Computed values

* Al2 As3 Ga2 P1 (Fmm2), +1.5% biaxial strain in the (001) plane: r²SCAN cell volume per atom 23 A^3/atom
* zinc selenide (ZnSe) (P3m1): vdW-DF-cx cell volume per atom 23 A^3/atom [measured: ZnSe (F-43m): volume = 22.55 Å³/atom (diffraction)]
* As1 Ge2 Hg2 P3 (C2): r²SCAN cell volume per atom 23 A^3/atom
* rock-salt zirconium nitride (Fm$\bar{3}$m): optB88-vdW cell volume per atom 12 A^3/atom [measured: volume = 11.99 Å³/atom (diffraction)]
* Ca1 O6 Sr1 Ti2 (Pmc2$_{1}$): r²SCAN cell volume per atom 12 A^3/atom
* ordered Ge$_{0.125}$Si$_{0.875}$ (P$\bar{4}$m2), -1.5% uniaxial strain along [001]: WC cell volume per atom 20 A^3/atom
* Al1 Co3 Nb2 (Cmmm): r²SCAN cell volume per atom 13 A^3/atom
* Ag2 Al3 La1 (P6/mmm): GGA-PBEsol cell volume per atom 19 A^3/atom
* tin sesquioxide (Sn$_{2}$O$_{3}$) (P2$_{1}$/c): r²SCAN cell volume per atom 14 A^3/atom
* Cu6 S4 Se4 Sn1 W1 (Imm2): r²SCAN cell volume per atom 21 A^3/atom
* O5 Ru2 (C2/m): TM cell volume per atom 13 A^3/atom
* PbSnSeTe (R-3m): rev-vdW-DF2 cell volume per atom 32 A^3/atom
* C1 Ge1 V2 (P6$_{3}$/mmc), at 3 GPa: PET-OMat-S (machine-learned potential) cell volume per atom 12 A^3/atom
* As4 Os1 (C222$_{1}$): PET-OMat-S (machine-learned potential) cell volume per atom 20 A^3/atom
* MoW3 (Immm), +2% biaxial strain in the (010) plane: HSEsol cell volume per atom 16 A^3/atom
* Si3C (P3m1), at 10 GPa: WC cell volume per atom 13 A^3/atom
* La6 Lu1 O2 Sc1 (Fm$\bar{3}$m), +1% biaxial strain in the (001) plane: GGA-PBEsol cell volume per atom 26 A^3/atom
* F1 Na3 Te1 (Pm$\bar{3}$m): HSE cell volume per atom 21 A^3/atom
* hexagonal Fe$_{3}$Sn, -0.5% uniaxial strain along [1-100]: GGA-PBEsol cell volume per atom 13 A^3/atom [measured: unstrained Fe3Sn (P63/mmc): volume = 13.98 Å³/atom (diffraction)]
* GePtO4 (I41md): r²SCAN cell volume per atom 10 A^3/atom
* Ag1 Ba1 In1 Pd1 (R3m): MACE-MPA-0 (machine-learned potential) cell volume per atom 28 A^3/atom
* Al2 Ga1 N4 Sc1 (Cmmm), at 8 GPa: r²SCAN cell volume per atom 9 A^3/atom
* Ge2 In1 (C2/m): HSE (remark: doubtful) cell volume per atom 21 A^3/atom
* Ge1 Mg4 S5 (I4): PET-MAD-S 1.6 (machine-learned potential) cell volume per atom 18 A^3/atom
* Mg2Pb2S3Se (R3m): r²SCAN cell volume per atom 29 A^3/atom
* Pt2 Sc1 Zn1 (I4/mmm): HSE cell volume per atom 16 A^3/atom
* B2 Cu2 Pr1 (Fmmm): PET-OMat-S (machine-learned potential) cell volume per atom 13 A^3/atom
* cubic CaSiO3 perovskite (Pm-3m): AM05 cell volume per atom 9 A^3/atom [measured: CaSiO3 (P-1): volume = 13.26 Å³/atom (diffraction)]
* TiAlMoNi (Cmm2): AM05 cell volume per atom 14 A^3/atom
* blue gold (AuIn$_{2}$): HISS cell volume per atom 23 A^3/atom [measured: volume = 22.91 Å³/atom (diffraction)]
* Hf4MoPd (P4/mmm): r²SCAN cell volume per atom 19 A^3/atom
* wurtzite zinc telluride (P6$_{3}$mc), +4.5% uniaxial strain along [0001]: r²SCAN cell volume per atom 29 A^3/atom [measured: unstrained ZnTe (P63mc): volume = 27.59 Å³/atom (diffraction)]